First-principles data

With PBE+D3(BJ), we obtain for GeSiN₂ [P3m1, trigonal] an electron band mass of 0.51 m0.

With GGA-PBEsol, we obtain for BaSrZr2O6 [Amm2] (-2.4% uniaxial strain along [001]) an electron band mass of 0.48 m0.

Calculations on PtTe2 [P-3m1] with r²SCAN yield a mean density of states in a window of roughly ±0.2 eV centred on EF of 0.387 states/eV per atom.

With RPBE, we obtain for Cs₃CdCl₅ [I4/mcm, tetragonal] (remark: doubtful: it includes the strain energy of another functional's geometry) a formation energy from the elements of -1.65 eV atom⁻¹.

Calculations on Li₂TaNbO₆ [R3, rhombohedral] with PBE0@PBE yield a computed Eg of 6.15 eV.

With RPBE, we obtain for MgZn₂Se₃ [Imm2, orthorhombic] ([001] axis strained uniaxially by +3%) an average volume per atom of 25.8 Å^3/atom.

Calculations on LiCrRu2 [Fm-3m] with r²SCAN yield an elastic stiffness coefficient c44 of 86.00 GPa, a Poisson's ratio from the Hill-averaged bulk and shear moduli of 0.336, a polycrystalline longitudinal elastic wave velocity vl of 6.143 km s⁻¹, a transverse elastic wave velocity in the polycrystal of 3.051 km s⁻¹ and a Debye temperature ΘD from the average sound velocity of 442.6 K.

Calculations on In₂GaAl₂P₅ [R3m, rhombohedral] (-1% equibiaxial strain in (101̄0)) with PET-MAD-S 1.6+D3(BJ) (machine-learned potential) yield a strain energy of 1.969 meV per atom and a half-trace of the in-plane stress tensor (compression negative) of -1.465 GPa.

Calculations on Nb₅CrRu₁₀B₄ [P4/m, tetragonal] with GGA-PBE yield a formation energy from the elements of -0.40 eV atom⁻¹.

With GGA-PBE, we obtain for Fe₂Ru₃Ni₃ [Pmmm, orthorhombic] ([010] axis strained uniaxially by +2.4%) a mean density of states in a window of roughly ±0.2 eV centred on EF of 1.112 states/eV per atom, a degree of spin polarisation around EF of 1.58 % and a largest atomic spin magnetic moment of 2.388 μ_B.

With PBE+D3, we obtain for InAlO₃ [R32, rhombohedral] (remark: doubtful: it includes the strain energy of another functional's geometry) a formation energy from the elements of -2.24 eV atom⁻¹.

As measured, EuTiO3 (Pm-3m) has a volume of 11.91 Å³/atom (diffraction). With SevenNet-l3i5 (machine-learned potential), we obtain for EuTiO3 [Pm-3m] an average volume per atom of 12.2 Å^3/atom.

With r2SCAN+rVV10, we obtain for a nanosheet of ScTeCl (-1% uniaxial strain along the shortest lattice vector) a hole conductivity effective mass (directional harmonic mean) of 1.638 m0.

With rev-vdW-DF2, we obtain for W₃VS₅Se₃ [P3m1, trigonal] (+2% equibiaxial strain in (0001)) a lattice strain Δd/d0 of the (0001) planes of -0.864 %.

With GGA-PBEsol, we obtain for a nanosheet of SnPtSe₄ (-1.5% equibiaxial in-plane strain) an E_vac − E_CBM of 4.70 eV.

With GGA-PBE, we obtain for Ca2HfZrO6 [P4/mmm] (remark: doubtful: it includes the strain energy of another functional's geometry) a formation energy from the elements of -3.24 eV atom⁻¹.